Calculated properties

Rb$_{2}$ZrF$_{6}$ (P$\bar{3}$m1) by r2SCAN => V/N 17.2 Å3/atom [experimental value: volume 17.60 Å³/atom (diffraction)]
PbTeO$_{3}$ (P2$_{1}$/c) by rev-vdW-DF2 => V/N 17.6 Å3/atom [experimental value: PbTeO3 (C2/c): volume 17.46 Å³/atom (295 K, diffraction)]
NiAs-type TiSe, spin-restricted by r2SCAN => V/N 17.6 Å3/atom [experimental value: TiSe (P63/mmc): volume 17.06 Å³/atom (diffraction)]
Sn$_{2}$SbSF$_{5}$ (Pm) by r2SCAN => V/N 21.3 Å3/atom
NdOs$_{4}$B$_{4}$ (P4$_{2}$/n) by r2SCAN+rVV10 => V/N 12.7 Å3/atom [experimental value: volume 12.71 Å³/atom (diffraction)]
Li$_{2}$CoF$_{5}$ (C2/m) by r2SCAN+U => V/N 10.9 Å3/atom
LuAlF$_{6}$ (R$\bar{3}$) by r2SCAN => V/N 14.2 Å3/atom
Mg$_{2}$RhB$_{6}$ (Cmmm) by r2SCAN => V/N 9.4 Å3/atom
Ba$_{2}$CuN$_{2}$ (I4/mmm) by r2SCAN+rVV10 => V/N 21.2 Å3/atom
KAgTe (P6$_{3}$/mmc) by r2SCAN+rVV10 => V/N 30.7 Å3/atom
cubic perovskite CsCaH$_{3}$ by r2SCAN => V/N 19.5 Å3/atom
CsLi(NH2)2 (P6222) by r2SCAN+rVV10 => V/N 11.6 Å3/atom
Cs$_{2}$TeO$_{3}$ (P$\bar{3}$) by r2SCAN+rVV10 => V/N 25.6 Å3/atom
Cs$_{3}$Na$_{2}$GeAs$_{3}$ (P$\bar{6}$2m) by r2SCAN+rVV10 => V/N 35.0 Å3/atom
Ru2NdSi2 (I4/mmm, tetragonal) by r2SCAN => V/N 17.3 Å3/atom [experimental value: volume 17.00 Å³/atom (diffraction)]
NaReN3 (P1) by PBEsol => V/N 13.7 Å3/atom